- gallium arsenide (GaAs) (No. 136): AM05 V/N 24.1 Å³ per atom; vs measured: GaAs (F-43m): volume 22.59 Å³/atom (diffraction)
- NbWS2Se2 (No. 156): HSE06+D3(BJ) V/N 18.5 Å³ per atom
- Nb2SiC (No. 194): LDA density of states within about 0.2 eV of the Fermi energy 0.356 states/eV per atom
- Ga3In2N4Sb (No. 160): r2SCAN+SOC E_f -0.10 eV per atom
- zinc oxide (ZnO), +1% uniaxial strain along [1-100]: HISS V/N 11.7 Å³ per atom; vs measured: unstrained ZnO (P63mc): volume 11.90 Å³/atom (298 K, diffraction)
- intermetallic V3Zn6Al2Ga (No. 12), -2.25% biaxial strain in the (001) plane: PBEsol softest optical mode frequency at q = 0 (negative if unstable) 122.2 cm^-1
- La2CSe (No. 194): HSE06 conduction-band effective mass 0.26 m0
- CdHg4Se3Te2 (Imm2): r2SCAN lattice parameter a 4.502 Å, lattice constant b 4.503 Å, cell parameter along the c axis 31.36 Å, density 7.350 g/cm^3, average nearest-neighbour interatomic distance 2.718 Å, min. Cd–1NN distance 2.679 Å
- Sc2InN (R-3m): LDA (remark: doubtful: it includes the strain energy of another functional's geometry) E_f -1.42 eV per atom
- intermetallic Ta3Ir (No. 223): MACE-MPA-0 (machine-learned potential) softest optical mode frequency at q = 0 (negative if unstable) 77.96 cm^-1
- Hf2N2Se (No. 194): HSE06 theoretical bandgap energy 1.47 eV
- KNaC2N2 (C2/c): PBEsol theoretical bandgap energy 4.69 eV
- intermetallic TiRh2Al3 (No. 123), -0.75% biaxial strain in the (001) plane: r2SCAN lattice parameter a 2.924 Å, cell parameter along the c axis 9.913 Å, density 6.556 g/cm^3, average nearest-neighbour interatomic distance 2.608 Å, min. Ti–1NN distance 2.820 Å, distance from Ti to its farthest first-shell neighbor 2.924 Å
- NaScOsH6 (F-43m): DD-RSH-CAM theoretical smallest direct gap 4.805 eV
- CrB-type AlZr: HSE06 density of states within about 0.2 eV of the Fermi energy 0.490 states/eV per atom
- Mg2SrAsSb (No. 156): evGW0@r2SCAN theoretical bandgap energy 1.89 eV